We ran SOGGA on hexagonal zirconium nickel gallium nitride (Zr$_4$NiGaN$_2$) in P$\bar{6}$m2 (-0.75% biaxial strain in the (0001) plane) and found that its atomic volume is 14.9 Å^3/atom. We ran HISS on hexagonal La-Hg-Pb compound LaHgPb in P6$_3$mc (on the lattice of EuHgPb) and found that its computed band gap is 0.00 eV. When WMo in Cmme is calculated with EAM (force field), the atomic volume is 15.8 Å^3/atom. In experiments on MnSO4 (Cmcm), the volume is 12.09 Å³/atom (diffraction). We ran PBEsol on orthorhombic MnSO$_4$ in Cmcm and found that its atomic volume is 12.0 Å^3/atom.